At the DFT (PBE) level, Sn2CGe (P-4m2, no. 115) shows a near-Fermi-level density of states (DOS, window half-width ≈ 0.4 eV) of 0.152 states/eV per atom.
At the HSE06@PBE level, the (100) surface plane of SnSi2Ge3 (I-4m2, no. 119) (H-capped slab of thickness 4.0 Å) shows an ionisation energy of 5.04 eV.
At the r2SCAN+rVV10 level, the (11-20) surface of Ca2N (R-3m) (5.3 Å film) shows a work function Φ of 2.44 eV. In the lab, Ca2N (R-3m) shows a work function of 2.6 eV (photoemission).
According to DFT (PBEsol), the neutral point defect V_O (site 2 of 2) in barium zirconium tin oxide (Ba2ZrSnO6) (I4/m, no. 87) (supercell of 30 atoms) has a mean outward relaxation of the nearest neighbours around the defect of -0.040 Å and a max. displacement of host atoms of 0.267 Å.
At the DFT (r2SCAN) level, the (100) surface plane of SiGe5 (I-4m2, no. 119) (H-capped slab of thickness 4.0 Å) shows a conduction band minimum below the vacuum level of 2.80 eV.
At the DFT (PBEsol) level, the neutral point defect N_i in scandium indium gallium nitride (Sc3InGaN5) (Cm, no. 8) (30-atom supercell, referenced to the pure elements) shows a ΔEf of 2.54 eV.
According to DFT (PBEsol), intermetallic Au3Bi (Pmmn, no. 59) has an enthalpy of formation of 0.00 eV/atom.
At the AM05 level, a (100) film of RhCo (about 8 Å thick ({0001} on the underlying hexagonal axes), with Ru for the outermost Co) shows a near-Fermi-level density of states (DOS, window half-width ≈ 0.2 eV) of 1.551 states/eV per atom, a near-EF spin polarization of 6.99 % and a maximum local spin moment of 1.336 μ_B.